Q: What does PET-OMat-S (machine-learned potential) give for Na4Au2PBi (Amm2)?
A: The shear modulus (VRH average) is 10.41 GPa, the VRH Young's modulus is 27.47 GPa, the Poisson's ratio νH in the Hill approximation is 0.319, the longitudinal acoustic velocity (polycrystalline average) is 2.548 km s⁻¹, the vt (polycrystal) is 1.313 km s⁻¹ and the Debye temperature from elastic constants is 149.8 K.

Task: estimate the MACE-MPA-0 (machine-learned potential) result for MnFe7N2 (I4/mmm).
Answer: shear modulus (VRH average) 96.06 GPa, VRH Young's modulus 249.6 GPa, max. Γ phonon freq. (computed cell) 627.3 cm^-1, Poisson's ratio νH in the Hill approximation 0.299, longitudinal acoustic velocity (polycrystalline average) 6.749 km s⁻¹ and vt (polycrystal) 3.613 km s⁻¹

Q: What does MACE-MPA-0 (machine-learned potential) give for TiScP2 (R-3m)?
A: The shear modulus (VRH average) is 94.66 GPa, the VRH Young's modulus is 225.8 GPa, the elastic stiffness constant C11 is 230.5 GPa, the elastic stiffness constant C12 is 46.09 GPa, the elastic stiffness constant C13 is 78.93 GPa and the elastic stiffness constant C33 is 235.9 GPa.

Task: estimate the MACE-MPA-0 (machine-learned potential) result for Al5CoY (P4/mmm).
Answer: shear modulus (VRH average) 77.96 GPa, VRH Young's modulus 187.6 GPa, elastic stiffness constant C11 204.3 GPa, elastic stiffness constant C12 49.31 GPa, elastic stiffness constant C13 59.35 GPa and elastic stiffness constant C33 203.2 GPa

Q: What does GGA-PBEsol give for Mo2CaSrO8 (I-4)?
A: The shear modulus (VRH average) is 34.50 GPa, the VRH Young's modulus is 89.88 GPa, the max. Γ phonon freq. (computed cell) is 886.4 cm^-1, the excess enthalpy over a mechanical mixture of I41/a CaMoO4 and I41/a SrMoO4 is 7.241 meV per atom, the Poisson's ratio νH in the Hill approximation is 0.302 and the longitudinal acoustic velocity (polycrystalline average) is 5.167 km s⁻¹.

Q: What does MACE-MPA-0 (machine-learned potential) give for NiMnFe (I4mm)?
A: The shear modulus (VRH average) is 75.05 GPa, the VRH Young's modulus is 184.2 GPa, the elastic stiffness constant C11 is 234.7 GPa, the elastic stiffness constant C12 is 9.89 GPa, the elastic stiffness constant C13 is 86.71 GPa and the elastic stiffness constant C33 is 177.2 GPa.
In the lab, NiMnFe (alloy, Fm-3m) shows a shear modulus of 76.1 GPa (293 K).

Q: What does GGA-PBEsol give for LuCs3BrCl5 (P1)?
A: The shear modulus (VRH average) is 3.32 GPa, the VRH Young's modulus is 9.06 GPa, the Poisson's ratio νH in the Hill approximation is 0.362, the longitudinal acoustic velocity (polycrystalline average) is 2.046 km s⁻¹ and the vt (polycrystal) is 0.951 km s⁻¹.

Q: What does PET-OMat-S (machine-learned potential) give for AgCdScY (F-43m)?
A: The shear modulus (VRH average) is 25.81 GPa, the VRH Young's modulus is 68.35 GPa, the elastic stiffness constant C11 is 87.13 GPa, the elastic stiffness constant C12 is 53.60 GPa, the elastic stiffness constant C44 is 34.47 GPa and the Poisson's ratio νH in the Hill approximation is 0.324.

Q: What does Stillinger-Weber (force field) give for CdHgZnS3 (Imm2)?
A: The shear modulus (VRH average) is 28.13 GPa, the VRH Young's modulus is 74.64 GPa, the Poisson's ratio νH in the Hill approximation is 0.327, the longitudinal acoustic velocity (polycrystalline average) is 4.384 km s⁻¹, the vt (polycrystal) is 2.224 km s⁻¹ and the Debye temperature from elastic constants is 260.6 K.

Task: estimate the r²SCAN result for 2H-CuYO2 (P6_3/mmc).
Answer: shear modulus (VRH average) 35.80 GPa, VRH Young's modulus 98.19 GPa, elastic stiffness constant C11 189.8 GPa, elastic stiffness constant C12 68.49 GPa and elastic stiffness constant C13 92.92 GPa

Q: What does MACE-MPA-0 (machine-learned potential) give for Zn3CdS2Se2 (Amm2)?
A: The shear modulus (VRH average) is 23.95 GPa, the VRH Young's modulus is 62.93 GPa, the Poisson's ratio νH in the Hill approximation is 0.314, the longitudinal acoustic velocity (polycrystalline average) is 4.332 km s⁻¹, the vt (polycrystal) is 2.256 km s⁻¹ and the Debye temperature from elastic constants is 262.8 K.

Q: What does PET-OMAD-S (machine-learned potential) give for GaNaGeSeS3 (P1)?
A: The shear modulus (VRH average) is 10.26 GPa, the VRH Young's modulus is 26.79 GPa, the max. Γ phonon freq. (computed cell) is 383.9 cm^-1, the excess enthalpy over a mechanical mixture of I-4 NaGaGeS4 and I-4 NaGaGeSe4 is 0.612 meV per atom, the Poisson's ratio νH in the Hill approximation is 0.306 and the longitudinal acoustic velocity (polycrystalline average) is 3.355 km s⁻¹.